First-principles data

- SnWO5 (I4mm): PBE0@PBE computed bandgap 4.75 eV
- GeSi2N4 (P21/m): PBE0@PBE computed bandgap 5.73 eV
- WMoSe2Te2 (P3m1): PBE computed bandgap 0.18 eV
- Li3N (P6/mmm), +2% biaxial strain in the (0001) plane, other dimensions held: PBE+D3 computed bandgap 1.06 eV [observed: unstrained Li3N (P6/mmm): band gap = 2.2 eV (300 K)]
- LiBe2BO3F2 (R32, no. 155): HSE06@PBE computed bandgap 8.08 eV
- CdPb3TeSe3 (Cm), on the lattice of Pb3GeTeSe3: optB88-vdW computed bandgap 0.00 eV
- MgZn2O3 (C2/m, no. 12), ordering with C2/m symmetry, 50% of pairs unlike: HSE06@PBE computed bandgap 3.47 eV [observed: MgZn2O3 (alloy, P63mc): band gap = 3.99 eV (film, optical transmission)]
- ordered Cd0.5Zn0.5ClBr (Cm, no. 8): HSE06@PBE computed bandgap 4.26 eV
- LaYAl2O6 (I-42m, no. 121): HSE06@PBE computed bandgap 5.47 eV
- Y2CN (R-3m, no. 166): r2SCAN computed bandgap 0.00 eV
- Ge3Sb2S3Te3 (Cm, no. 8), (100) biaxial strain, ε = -1.5%: r2SCAN+rVV10 computed bandgap 0.41 eV
- cubic perovskite BiAlO3 (Pm-3m, no. 221): PBEsol+D3(BJ) computed bandgap 1.59 eV
- LaPrZn6Si4 (P6/mmm, no. 191): PBEsol computed bandgap 0.00 eV
- HfNbV2O8 (P2/m, no. 10), (001) biaxial strain, ε = +1.5%: LDA computed bandgap 0.00 eV
- B1 barium telluride: HSE06@PBE computed bandgap 2.12 eV
- matlockite-type BaFCl: PBE+D3 computed bandgap 5.81 eV
- BaAlSiH (P3m1, no. 156): HSEsol computed bandgap 1.09 eV
- W2S3Se (P3m1): LDA computed bandgap 0.79 eV
- TiMoN2 (P-6, no. 174): PBE computed bandgap 0.00 eV
- NiCoAl2 (P4/mmm), on the lattice of RhCoAl2: PBE computed bandgap 0.00 eV
- tetragonal perovskite barium titanate, (001) biaxial strain, ε = -1%: HSE06 computed bandgap 3.20 eV [observed: BaTiO3 (P4mm): band gap = 3.3 eV (n-type)]
- ordered CdSe0.25Te0.75 (Pm, no. 6): HSE06@PBE computed bandgap 1.22 eV
- GeSc2SeTe3 (Imm2, no. 44), (100) biaxial strain, ε = +1.5%: HSE06 computed bandgap 0.97 eV
- cubic perovskite lead metastannate: GW (G0W0 from PBEsol) computed bandgap 2.17 eV [observed: PbSnO3 (Fd-3m): band gap = 2.8 eV (powder, UV-vis diffuse reflectance)]